With r2SCAN, we obtain for cubic antiperovskite PdCu₃N a cell volume per atom of 11.4 Å³ per atom.
Calculations on rhombohedral CaZrO₃ (R3c) with HSE06 yield a cell volume per atom of 13.2 Å³ per atom. Experiment gives CaZrO3 (Pm-3m) a volume of 12.99 Å³/atom (diffraction).
With PBEsol, we obtain for monoclinic La₃Y₃InGa₂Ge₃ (C2) ((001) biaxial strain, ε = +1.5%) a cell volume per atom of 25.8 Å³ per atom.
With PBEsol, we obtain for wurtzite MgSe ((10-10) biaxial strain, ε = -3%) a cell volume per atom of 25.4 Å³ per atom.
With TM, we obtain for InBi (P4/nmm) (remark: doubtful: it relaxed to a cell whose proportions differ from the given one's by over 8%) a cell volume per atom of 28.9 Å³ per atom. In the lab, InBi (P4/nmm) shows a volume of 29.88 Å³/atom (diffraction).
With r2SCAN+rVV10, we obtain for tetragonal Sr₂AlO₃H (I4mm) ((110) biaxial strain, ε = -1.5%) a cell volume per atom of 12.5 Å³ per atom.
Calculations on orthorhombic Al₄NAs₃ (Amm2) with mBEEF yield a cell volume per atom of 19.1 Å³ per atom.
Calculations on tetragonal SrZrSb (I4/mmm) with r2SCAN yield a cell volume per atom of 29.7 Å³ per atom.
With PET-MAD-S 1.6 (machine-learned potential), we obtain for MgZnO2 (Cmmm) a cell volume per atom of 12.3 Å³ per atom.
Calculations on tetragonal MgZrCd (P4/nmm) with PBEsol yield a cell volume per atom of 21.1 Å³ per atom.
With PBEsol, we obtain for hexagonal SrSi₂ (P6₃/mmc) a cell volume per atom of 22.2 Å³ per atom. Experiment gives SrSi2 (P4332) a volume of 23.04 Å³/atom (diffraction).
Calculations on Sn2GeSi (Pmm2) with rMS-RPBEl yield a cell volume per atom of 28.2 Å³ per atom.